crystal & space group & theory & remark & ΔH_f [eV/atom] & measured \\
\hline
LaTa2Ge2 & I4/mmm & SCAN & doubtful: it includes the strain energy of another functional's geometry & -0.60 & - \\
Y4SnN2S & P-6m2 & PBEsol & - & -1.65 & - \\
trigonal Ag₂Br₆Pd & #162 & PBEsol & - & -0.41 & - \\
hexagonal Au₂B & #194 & optPBE-vdW & - & 0.52 & - \\
monoclinic LiO₂Sb & #15 & PBEsol+D3(BJ) & doubtful: it includes the strain energy of another functional's geometry & -1.68 & - \\
trigonal Cs₂F₆Pd & #164 & vdW-DF2 & - & -2.43 & - \\
tetragonal STe₄Zn₅ & #82 & PBEsol & - & -0.47 & - \\
Cs2BeO2 & I4/mmm & PBEsol & - & -1.75 & - \\
tetragonal AgPt₅ & #123 & MACE-MPA-0 (machine-learned potential) & - & 0.01 & - \\
TaVIr2 & I-4m2 & PBEsol & - & -0.47 & - \\
rhombohedral Hg₅Se₂Te₃ & #160 & PBEsol & - & -0.15 & - \\
orthorhombic AuLuOSe & #67 & HSE06 & - & -1.95 & - \\
CaGeI4 & C2/m & rVV10 & - & -1.36 & - \\
orthorhombic Hg₄STe₃ & #25 & r2SCAN & - & -0.19 & - \\
HfZrN & P3m1 & LDA & doubtful: it includes the strain energy of another functional's geometry & -1.50 & - \\
GaN & - & r2SCAN & - & -0.65 & formation enthalpy -130 kJ/mol (a quantity whose measured values have been debated) \\